Q: What does PET-MAD-S 1.6 (machine-learned potential) give for ScAgS₂ [P3m1, trigonal]?
A: The elastic constant C44 is 7.37 GPa, the Poisson's ratio (Hill average) is 0.384, the longitudinal speed of sound in a polycrystal is 4.687 km/s, the transverse speed of sound in a polycrystal is 2.034 km/s and the elastic Debye temperature is 248.0 K.

Q: What does DFT (PBEsol) give for LuAg₂GaS₄ [I4̄, tetragonal] (remark: without LO-TO splitting)?
A: The highest zone-center phonon is 341 cm⁻¹.

Task: estimate the r2SCAN meta-GGA result for Al₂SSe₂ [Imm2, orthorhombic].
Answer: volume 24 Å³ per atom

Task: estimate the DFT (PBEsol) result for SrRh₃Ga₂ [P6/mmm, hexagonal].
Answer: shear modulus (Hill average) 67.20 GPa, Young's modulus (Hill average) 173.3 GPa, elastic constant C11 208.3 GPa, elastic constant C12 69.50 GPa, elastic constant C13 114.9 GPa and elastic constant C33 240.8 GPa

Q: What does HSE06+D3(BJ) give for Cr₃S₂ [I4/mmm, tetragonal]?
A: The density of states within about 0.2 eV of the Fermi level is 0.511 states/eV per atom, the shear modulus (Hill average) is 46.53 GPa, the Young's modulus (Hill average) is 122.7 GPa, the elastic constant C11 is 384.9 GPa, the elastic constant C12 is 84.45 GPa and the elastic constant C13 is 30.12 GPa.

Q: What does r2SCAN meta-GGA give for NaAcSeTe [R3m]?
A: The density is 5.607 g/cm³, the mean distance to the nearest neighbour is 3.182 Å, the lattice constant a is 4.642 Å, the lattice constant c is 21.74 Å and the mean distance from the Na site to its 6 nearest neighbours is 3.246 Å.

Q: What does revTPSS give for LiCuS [P6̄m2, hexagonal]?
A: The volume is 15 Å³ per atom.

Q: What does DFT (PBEsol) give for B20 RuGe (-2% uniaxial strain along [001])?
A: The volume is 14 Å³ per atom.

Task: estimate the DFT (PBEsol) result for CsKWO₂F₄ [Cm, monoclinic] (+3% biaxial strain in the (001) plane).
Answer: energy relative to the unstrained cell 3.062 meV/atom and mean in-plane stress, positive in tension 0.732 GPa

As measured, Ba2As (I4/mmm) has a volume of 38.07 Å³/atom (diffraction).
Task: estimate the SevenNet-l3i5 (machine-learned potential) result for Ba2As [I4/mmm].
Answer: volume 39 Å³ per atom

Task: estimate the rVV10 result for Pd3TeS5 [Cm].
Answer: formation energy -0.3 eV per atom

Task: estimate the r2SCAN meta-GGA result for NiP₂ [Pnnm, orthorhombic].
Answer: bulk modulus 153 GPa

Task: estimate the r2SCAN meta-GGA result for MnFe₂Co₃ [P4/mmm, tetragonal] (-1.2% biaxial strain in the (110) plane).
Answer: volume 11 Å³ per atom

Q: What does BEEF-vdW give for ordered InP₀.₈Sb₀.₂ [I4̄m2, tetragonal] (-1% biaxial strain in the (001) plane)?
A: The energy relative to the unstrained cell is 1.362 meV/atom and the mean in-plane stress, positive in tension is -0.760 GPa.

Q: What does HSE06+BSE give for ordered Sc₀.₂₅In₀.₂₅Al₀.₅N [Cm, monoclinic]?
A: The refractive index at 589 nm with excitons is 2.628.

Task: estimate the r2SCAN meta-GGA result for TaNb₂WP₄ [Pmm2, orthorhombic].
Answer: formation energy -0.9 eV per atom

Q: What does vdW-DF-cx give for ordered Mg₀.₇₅Zn₀.₂₅O [P4/nmm, tetragonal]?
A: The theoretical band gap is 2.6 eV.

Task: estimate the r2SCAN meta-GGA result for Ni₄Mg₃In₅ [P4̄3m, cubic] (on the lattice of Pt4Mg3In5).
Answer: mean distance to the nearest neighbour 2.731 Å and mean distance from the Ni site to its 8 nearest neighbours 2.747 Å

Q: What does MACE-MPA-0 (machine-learned potential) give for Pd₇Ga [Fm3̄m, cubic]?
A: The shear modulus (Hill average) is 45.78 GPa, the Young's modulus (Hill average) is 124.4 GPa, the elastic constant C11 is 177.6 GPa, the elastic constant C12 is 131.1 GPa, the elastic constant C44 is 71.89 GPa and the Poisson's ratio (Hill average) is 0.359.

Q: What does DFT-LDA give for Y₃InS₆ [R3, rhombohedral]?
A: The formation energy is -1.8 eV per atom.

Q: What does BEEF-vdW give for Ti3Mn [Immm] (at 1.5 GPa)?
A: The theoretical band gap is 0.0 eV.

Q: What does HSE06 hybrid DFT give for InGaPBi [P3m1, trigonal] (on the lattice of InGaPSb)?
A: The theoretical band gap is 0.0 eV.

Task: estimate the r2SCAN meta-GGA result for ordered Ga₀.₂₅Al₀.₇₅N [R3̄m, rhombohedral].
Answer: lattice constant a 2.887 Å, lattice constant c 28.31 Å, density 5.039 g/cm³, mean distance to the nearest neighbour 2.033 Å, shortest distance from N to its first shell of neighbours 2.021 Å and longest distance from N to its first shell of neighbours 2.083 Å

Q: What does DFT (PBEsol) give for cubic BAs [F-43m] (at 6 GPa)?
A: The static dielectric constant is 10.